Computed values

Formula, Space group, System, experimental value, Method, Remark, Result
AlGaInP3, P63mc, -, -, DFT-r2SCAN, -, cell volume per atom 22 Å³ per atom
BiSeO, I4/mmm, -, -, DFT-HSE06, -, calculated lowest direct bandgap 1.304 eV
Pb5SnTe6, C2/m, +0.75% biaxial strain in the (100) plane, -, HISS, -, cell volume per atom 34 Å³ per atom
ordered Sr1.5Ca0.5NBr, R-3m, -, -, r2SCAN+D3(BJ), -, ⟨ε_∞⟩ 4.782; direction-averaged n(0) 2.187
Ti3ZnC, P63/mmc, -, -, DFT-HSE06, -, cell volume per atom 14 Å³ per atom
Sn3Si2Ge, Imm2, under biaxial strain of -1.5% in the (001) plane, -, DFT (LDA), without LO-TO splitting, highest Γ-point phonon frequency 398 1/cm
LaCa2O3, P-3m1, -, -, MACE-MPA-0 (machine-learned potential), without LO-TO splitting, highest Γ-point phonon frequency 420 1/cm
chalcopyrite InAgTe2, -, external pressure of 2 GPa, InAgTe2 (I-42d) at ambient pressure: volume = 33.02 Å³/atom (diffraction), rMS-RPBEl, -, cell volume per atom 33 Å³ per atom
Bi2SiO5, Cmc21, +1.2% shear strain between [001] and [010], "unstrained Bi2SiO5 (orthorhombic, Cmc21): static permittivity = 30", DFT-PBEsol, -, static ε_r 31
SnSi5C6, C222, -, -, DFT-r2SCAN, without LO-TO splitting, highest Γ-point phonon frequency 854 1/cm
Na2BaPtO4, I-4m2, -, -, DFT-r2SCAN, without LO-TO splitting, highest Γ-point phonon frequency 696 1/cm
ZnBaOSe, P63mc, -, -, PBEsol+U, -, average electron effective mass 0.20 m₀
omega-Nb, P6/mmm, -, -, DFT-HSE06, without LO-TO splitting, highest Γ-point phonon frequency 203 1/cm
ordered Al2S2Te0.5Se0.5, Cm, under biaxial strain of -3% in the (100) plane, -, rVV10, without LO-TO splitting, highest Γ-point phonon frequency 494 1/cm
Zn2Hf, P6/mmm, -, -, PET-MAD-S 1.6 (machine-learned potential), -, formation energy -0.3 eV/atom
ordered Mg0.2Cd0.8S0.6Te0.4, R3m, -, -, MACE-MPA-0 (machine-learned potential), without LO-TO splitting, highest Γ-point phonon frequency 262 1/cm
FeNb5, Cmmm, -, -, DFT-HSE06, without LO-TO splitting, highest Γ-point phonon frequency 249 1/cm
AlNbTiC, P-6m2, -, -, TPSS, -, density of states N(E) averaged over approximately E_F ± 0.2 eV 0.348 states/eV per atom
ordered Ga0.25Al0.75N, C2/m, external pressure of 12 GPa, -, DFT-r2SCAN, without LO-TO splitting, highest Γ-point phonon frequency 791 1/cm
ordered In0.5Al0.5Au, P4/mmm, -, -, PET-OMat-S (machine-learned potential), -, cell volume per atom 19 Å³ per atom
ordered In2SnSe0.5S0.5, I-4, -, -, DFT (LDA), -, cell volume per atom 31 Å³ per atom
AlLaCN2O2, P3m1, -, -, vdW-DF3-opt1, without LO-TO splitting, highest Γ-point phonon frequency 2078 1/cm
BaGeO, R-3m, -, -, DFT (LDA), -, cell volume per atom 23 Å³ per atom
CrS, P63/mmc, constrained to the CrSe lattice, -, PBEsol+DMFT, -, long-time d-shell moment in the paramagnet (maximum over sites) 4.061 μB; instantaneous d-shell moment (maximum over sites) 4.176 μB
R-Nb2O5, C2/m, +2% axial strain along [010] at fixed cross-section, -, DFT (LDA), -, energy relative to the unstrained structure 5.160 meV per atom; applied uniaxial stress (σ > 0 for tension) 6.241 GPa
Cu2S, P43212, -, "Cu2S (γ): smallest direct gap = 1.7 eV (film, 300 K, transmission and reflection)", DFT-PBEsol, -, calculated lowest direct bandgap 0.951 eV
B2Ga2Al3P7, R3m, -, -, PET-OMat-S (machine-learned potential), -, cell volume per atom 18 Å³ per atom
RuWTaTi, P4mm, -, -, vdW-DF2, -, calculated band-gap energy 0.0 eV
AlGa4N2As3, R3m, -, -, r2SCAN+SOC, -, cell volume per atom 18 Å³ per atom
MoTiReS6, P3m1, -, -, r2SCAN+D3(BJ), without LO-TO splitting, highest Γ-point phonon frequency 460 1/cm
B2 RuAl, Pm-3m, -, volume = 13.39 Å³/atom (diffraction), AM05, -, cell volume per atom 13 Å³ per atom
CsCl-type RhMn, -, -, -, SCAN+rVV10, -, magnetic moment per atom 2.1 Bohr magnetons per atom